When Mo2C (I41/amd) is calculated with r2SCAN meta-GGA, the density ρ is 9.17 g cm⁻³, the cohesive energy of the solid is 6.34 eV/atom and the Fermi-level density of states is 0.425 per eV per atom. Experimentally, Mo2C (phase not stated) has a density of 9 g/cm³. Experimentally, Mo2C (β, hexagonal, P63/mmc) has a cohesive energy of 7.18 eV per atom (atomization energy from thermochemical data at 298 K).
When the (10-10) face of Th2Rh12As7 (P-3) is calculated with r2SCAN meta-GGA, the work function Φ is 4.71 eV.
When CoNiPt (P2/m) is calculated with r2SCAN meta-GGA, the density ρ is 13.92 g cm⁻³, the energy above the convex hull of competing phases is 39 meV per atom, the cohesive energy of the solid is 5.08 eV/atom and the Fermi-level density of states is 0.89 per eV per atom.
We ran the RPA on two polymorphs (on r2SCAN's orbitals) on ordered Zr0.5Ti0.5O2 (P2/c) and found that its RPA total-energy difference with respect to the other phase (positive if this one is higher) is 64 meV per atom.
We ran r2SCAN+rVV10 on KLa2SbTe2 (P-3m1) and found that its K0 is 35 GPa.
We ran r2SCAN meta-GGA on Ti2Mo2Mn (R-3m) and found that its density ρ is 7.52 g cm⁻³, its energy above the convex hull of competing phases is 45 meV per atom, its cohesive energy of the solid is 4.85 eV/atom and its Fermi-level density of states is 0.85 per eV per atom.
When AlTi4N4 (I4/m) is calculated with r2SCAN meta-GGA, the modulus of elasticity in shear is 133 GPa and the tensile modulus is 336 GPa.
We ran r2SCAN+rVV10 on RbReO4 (Pnma) and found that its density ρ is 5.15 g cm⁻³, its energy above the convex hull of competing phases is 23 meV per atom and its cohesive energy of the solid is 5.41 eV/atom. In experiments on RbReO4 (H0_4, I41/a), the density is 4.99 g/cm³.
When MgTa2O6 (P321) is calculated with HSE06 hybrid DFT, the calculated E_gap is 5.19 eV. As measured, MgTa2O6 (P42/mnm) has a band gap of 4.28 eV (absorption edge in optical transmission).
When Ba3Ir7O18 (R-3m) is calculated with r2SCAN meta-GGA, the density ρ is 7.89 g cm⁻³, the cohesive energy of the solid is 5.18 eV/atom and the Fermi-level density of states is 0.319 per eV per atom.
When rock salt MnTe is calculated with r2SCAN+rVV10, the electron DOS mass is 0.67 mₑ, the density of states effective mass of holes mdh is 0.70 mₑ, the smallest splitting between the lowest and next conduction bands near the conduction band minimum is 0.42 eV, the lightest principal electron mass is 0.29 mₑ, the maximum directional electron effective mass is 0.29 mₑ and the magnitude of the exchange splitting of the conduction band edge is 0.00 eV.
When Na3TaF8 (C2/c) is calculated with r2SCAN meta-GGA, the net magnetization is 0.00 μB per atom.